crystal, space group, functional, remark, result, expt.
Ag1 La1 Sn1, I4/mmm, SevenNet-0 (machine-learned potential), -, formation energy -0.52 eV/atom, -
Cu1 Ga1 Y2, Fm-3m, r2SCAN, -, volume 22.0 Å³/atom, -
Ag4Al, Immm, HSE06, -, density of states within about 0.2 eV of the Fermi level 0.216 states/eV per atom, -
K1 Rb1 Se2 Zn1, Ima2, N12, doubtful, hole mass (harmonic mean over directions) 1.592 m_e, -
O1 Se1 Y1, Cmce, SevenNet-l3i5 (machine-learned potential), -, lowest optical phonon at the zone centre (negative if imaginary) 77.20 cm⁻¹, -
Al1 As1 S1 Zn1, R3m, PBEsol, -, formation energy -0.63 eV/atom, -
Ni6 Ti1 V1, Cmmm, SevenNet-0 (machine-learned potential), -, formation energy -0.38 eV/atom, -
La2 O6 Sc1 Y1, R3, HSE06, -, bulk modulus 133 GPa, -
Sn2PbSiO8, Cmmm, r2SCAN, -, theoretical band gap 0.88 eV, -
Al3 Ni5, Cmmm, HSE06, -, theoretical band gap 0.00 eV, -
Mo1 Nb3, Cmcm, r2SCAN, -, electron-phonon coupling constant λ 0.778; electrons' mean free path at 300 K 4.574 nm, "Mo1 Nb3 (alloy, Im-3m): electron–phonon coupling constant 0.573 (by McMillan's formula, McMillan formula)"
K2PoI6, I4/m, vdW-DF, -, volume 48.2 Å³/atom, -